DFT results

With optB86b-vdW, we obtain for antimony sesquioxide (Fd-3m, cubic) a volume of 17.3 Å³ per atom. Measurements on Sb2O3 (Fd-3m) find a volume of 17.34 Å³/atom (diffraction).

Calculations on Cu3SbSe4 (I-42m) with revPBE+D3 yield a volume of 21.9 Å³ per atom. Experimentally, Cu3SbSe4 (I-42m) has a volume of 22.59 Å³/atom (diffraction).

With r2SCAN+D4, we obtain for tetragonal titanium dodecaberyllide a volume of 8.5 Å³ per atom.

With PBEsol, we obtain for Pb3(B3O7)(NO3) (Pnma, orthorhombic) a volume of 13.6 Å³ per atom. In experiments on it, the volume is 13.46 Å³/atom (293 K, diffraction).